First-principles data

r2SCAN gives MnCr₂Sb₃ (No. 164) a density of states within about 0.4 eV of the Fermi level of 0.439 states/eV per atom, a spin polarisation near the Fermi level of 25.26 % and a largest spin moment on one atom of 3.483 μB.

PBEsol predicts that VTiO₄ (No. 113) (+3% biaxial strain parallel to (100), zero out-of-plane strain) has a density of states within about 0.4 eV of the Fermi level of 0.400 states/eV per atom, a spin polarisation near the Fermi level of 89.14 %, a largest spin moment on one atom of 0.962 μB and a mean in-plane stress, positive in tension of 13.12 GPa.

WC predicts that MoTaHfC₃ (No. 164) (uniaxial strain ∥ [11-20]: -1.5%) has a density of states within about 0.4 eV of the Fermi level of 0.349 states/eV per atom.

PBE gives manganese(II) tungstate (MnWO₄) (No. 65) (treated as non-magnetic) a density of states within about 0.4 eV of the Fermi level of 0.781 states/eV per atom.

PBE+D3(BJ) predicts that WSeTe (No. 6) (ε_biax = +1% in the (001) plane) has a density of states within about 0.4 eV of the Fermi level of 0.309 states/eV per atom, an energy relative to the unstrained cell of 2.656 meV/atom and a mean in-plane stress, positive in tension of 1.655 GPa.

PBEsol gives Al₂Mo₃Ti₃C₄ (No. 156) (+2% biaxial strain parallel to (10-10), zero out-of-plane strain) a density of states within about 0.4 eV of the Fermi level of 0.466 states/eV per atom.

PBEsol gives Pd₃Ca₂SrO₆ (No. 65) a density of states within about 0.4 eV of the Fermi level of 0.431 states/eV per atom.

r2SCAN+rVV10 gives WIn₈SSe₆ (No. 156) (at a pressure of 1 GPa) a density of states within about 0.4 eV of the Fermi level of 0.234 states/eV per atom.

PBEsol predicts that hexagonal FeGe (P6/mmm) (no spin) (remark: doubtful) has a density of states within about 0.4 eV of the Fermi level of 1.534 states/eV per atom.

LDA predicts that TaSSe (No. 11) has a density of states within about 0.4 eV of the Fermi level of 0.457 states/eV per atom.

PBEsol gives manganese disulfide (MnS₂) (No. 205) (uniaxial [111] strain of -2.25%, laterally clamped) a density of states within about 0.4 eV of the Fermi level of 0.634 states/eV per atom, a spin polarisation near the Fermi level of -94.12 %, a largest spin moment on one atom of 1.109 μB, an energy relative to the unstrained cell of 6.204 meV/atom and a uniaxial stress, positive in tension of -6.317 GPa. Experimentally, unstrained MnS2 (pyrite, Pa-3) has an ordered moment of 5 μB (for Mn).

r2SCAN predicts that NbMoSi4 (Cmme) has a density of states within about 0.4 eV of the Fermi level of 0.261 states/eV per atom.

r2SCAN gives Cr₂WNbN₂ (No. 129) (P4/nmm-type order, 50% pairs of dissimilar atoms) a density of states within about 0.4 eV of the Fermi level of 0.402 states/eV per atom.

PW91 predicts that Ti₈CN₃ (No. 21) (at a pressure of 4 GPa) has a density of states within about 0.4 eV of the Fermi level of 0.509 states/eV per atom.

PBE predicts that W3MoGe2Si6 (C2/m) (-3% biaxial strain in the (100) plane, other dimensions held) has a density of states within about 0.4 eV of the Fermi level of 0.155 states/eV per atom, an energy relative to the unstrained cell of 45.09 meV/atom and a mean in-plane stress, positive in tension of -18.26 GPa.

PBE gives IrRu₂MoO₈ (No. 44) (at a pressure of 10 GPa) a density of states within about 0.4 eV of the Fermi level of 0.437 states/eV per atom.

PBEsol predicts that Chevrel phase CaMo₆S₈ (uniaxial strain ∥ [0001]: +0.8%) (remark: doubtful) has a density of states within about 0.4 eV of the Fermi level of 0.454 states/eV per atom.

PBEsol predicts that Hf4AlN3 (P63/mmc) (+1% biaxial strain in the (0001) plane, other dimensions held) has a density of states within about 0.4 eV of the Fermi level of 0.228 states/eV per atom, an energy relative to the unstrained cell of 3.991 meV/atom and a mean in-plane stress, positive in tension of 4.846 GPa.

WC gives WNb₃O₈ (No. 10) a density of states within about 0.4 eV of the Fermi level of 0.453 states/eV per atom.

WC gives Pd₆PtCo₇ (No. 123) (at a pressure of 8 GPa) a density of states within about 0.4 eV of the Fermi level of 1.173 states/eV per atom, a spin polarisation near the Fermi level of -68.21 % and a largest spin moment on one atom of 1.865 μB.

r2SCAN+D3(BJ)-ATM gives ordered VWS₀.₅Se₃.₅ (No. 156) (cell parameters taken from Nb₂W₂SSe₇) a density of states within about 0.4 eV of the Fermi level of 0.151 states/eV per atom, a spin polarisation near the Fermi level of -10.10 % and a largest spin moment on one atom of 1.036 μB.

AM05 predicts that Pt₇Ge₂Si₂ (No. 156) (cell parameters taken from Co₇Ge₂Si₂) has a density of states within about 0.4 eV of the Fermi level of 0.246 states/eV per atom.

r2SCAN gives Pb3ZrPtO7 (I4mm) (remark: doubtful) a density of states within about 0.4 eV of the Fermi level of 0.089 states/eV per atom.

PBE predicts that Cu₂Ca₃O₄Cl₂ (No. 139) (uniaxial strain ∥ [001]: -1.2%) has a density of states within about 0.4 eV of the Fermi level of 0.148 states/eV per atom, an energy relative to the unstrained cell of 0.289 meV/atom and a uniaxial stress, positive in tension of -0.345 GPa.

LDA gives V2AlO4 (Fd-3m) a density of states within about 0.4 eV of the Fermi level of 0.598 states/eV per atom.

PBEsol predicts that Hf₃O (No. 149) has a density of states within about 0.4 eV of the Fermi level of 0.466 states/eV per atom.

r2SCAN predicts that Zn₁₀CdCa (No. 191) (remark: doubtful) has a density of states within about 0.4 eV of the Fermi level of 0.324 states/eV per atom.

SCAN predicts that NbHf₂Sr₃O₉ (No. 123) has a density of states within about 0.4 eV of the Fermi level of 0.156 states/eV per atom.

r2SCAN predicts that Co₉NbTa₂ (No. 164) (at a pressure of 7.5 GPa) has a density of states within about 0.4 eV of the Fermi level of 0.805 states/eV per atom.

PBE predicts that PdPtSi₂ (No. 9) (ε_biax = +3% in the (010) plane) has a density of states within about 0.4 eV of the Fermi level of 0.258 states/eV per atom, an energy relative to the unstrained cell of 18.64 meV/atom and a mean in-plane stress, positive in tension of 6.306 GPa.

r2SCAN+D3(BJ) predicts that ordered W₀.₅Mo₀.₅PI (No. 26) (-4.5% biaxial strain parallel to (010), zero out-of-plane strain) has a density of states within about 0.4 eV of the Fermi level of 0.504 states/eV per atom, an energy relative to the unstrained cell of 56.95 meV/atom and a mean in-plane stress, positive in tension of -9.524 GPa.

PBEsol predicts that L10 iron palladium (collinear AFM, moments changing sign from one (001) plane to the next) has a density of states within about 0.4 eV of the Fermi level of 1.026 states/eV per atom, a largest spin moment on one atom of 2.900 μB and an energy relative to the ferromagnetic start of 74.84 meV per Fe atom. Experiment gives FePd (P4/mmm) an ordered moment of 3.01 μB (for Fe, extrapolated from room temperature to 0 K, by neutron diffraction).